First-principles data

Crystal & Symmetry & System & Functional & Remark & Result & observed \\
\hline
Ag2AlSn3Ge3 & Pmma, #51 & - & r²SCAN & - & volume 24.8 Å³ per atom & - \\
YIrC2 & Amm2, #38 & - & derived from VASP (r2SCAN) and from the RPA on formation and cohesion (on r2SCAN's orbitals) & - & disagreement between the RPA's formation energy and the functional's 0.05 eV per atom & - \\
C40 CrSi2 & P6222 & - & r²SCAN & - & volume 11.6 Å³ per atom & volume = 12.02 Å³/atom (diffraction) \\
Y3Sc7Rh6B14 & P6/mmm, #191 & spin-restricted & r²SCAN & - & volume 12.5 Å³ per atom & - \\
InReO4 & I4_1md, #109 & - & r²SCAN & not an altermagnet & spin polarisation of a current along its best direction 0.00 %; largest altermagnetic splitting 0.00 eV; mean altermagnetic splitting 0.000 eV & - \\
Sr2CrMn2As2O2 & I4/mmm, #139 & - & r²SCAN & - & bulk modulus 71 GPa & - \\
PdSnGe & Pmn2_1, #31 & - & r²SCAN & - & net moment 0.00 μB per atom & - \\
NiInGe & P2_1/m, #11 & - & r²SCAN & - & density 7.63 g/cm³; energy above competing phases 24 meV/atom; cohesive energy 3.81 eV/atom; states at Fermi level 0.34 per eV per atom & - \\
CuFeO2 (copper(I) ferrite) & P3m1, #156 & - & r2SCAN+U & - & magnetisation with spins free to turn 0.00 T; net moment per magnetic atom with spins free to turn 0.00 μB & - \\
Cr4Sb2P3 & Pm, #6 & - & r2SCAN+rVV10 & - & density 5.90 g/cm³; energy above competing phases 60 meV/atom; cohesive energy 3.83 eV/atom; states at Fermi level 0.24 per eV per atom & - \\
CoNiPd2 & Fm-3m & - & r²SCAN & - & bulk modulus 184 GPa & - \\
W7Al & P4/mmm, #123 & - & r²SCAN & - & energy of formation 0.06 eV per atom & - \\
LiF & Fm-3m & - & the RPA on the volume (on r2SCAN's orbitals) & - & volume by the RPA 7.92 Å³ per atom & volume = 8.17 Å³/atom (diffraction) \\
BiTeS4 & C2/m, #12 & - & r2SCAN+rVV10 & - & energy of formation -0.11 eV per atom & - \\
Sr3VSb3 & Cmme, #67 & - & r²SCAN & - & net moment 0.00 μB per atom & - \\
SrCdI4 & Cmcm, #63 & - & r2SCAN+rVV10 & - & density 4.50 g/cm³; energy above competing phases 58 meV/atom; cohesive energy 2.78 eV/atom & - \\
Sr2AsN3 & Cmc2_1, #36 & spin-restricted & r²SCAN & - & volume 17.3 Å³ per atom & - \\
Hf5C4O & C2/m & - & the RPA on the bulk modulus (on r2SCAN's orbitals) & - & bulk modulus by the RPA 246 GPa & - \\
Ru2B3 & P6_3/mmc, #194 & - & the RPA on formation and cohesion (on r2SCAN's orbitals) & - & formation energy by the RPA -0.31 eV per atom; cohesive energy by the RPA 6.29 eV per atom & - \\
Fe2Pd3CuAl6 & P-3m1, #164 & - & GGA-PBEsol & - & volume 13.0 Å³ per atom & - \\
Sc3Co8Ni12P6 & Fm-3m, #225 & - & r²SCAN & - & net moment 0.17 μB per atom & - \\
Ti6CuGa & Pmm2, #25 & - & r²SCAN & - & energy of formation -0.12 eV per atom & - \\
Ga5TiO4 & P-1, #2 & - & r²SCAN & - & density 5.04 g/cm³; energy above competing phases 58 meV/atom; cohesive energy 4.67 eV/atom; states at Fermi level 0.09 per eV per atom & - \\
NbFe2 & I4/mmm, #139 & - & r2SCAN+rVV10 & - & volume 13.6 Å³ per atom & - \\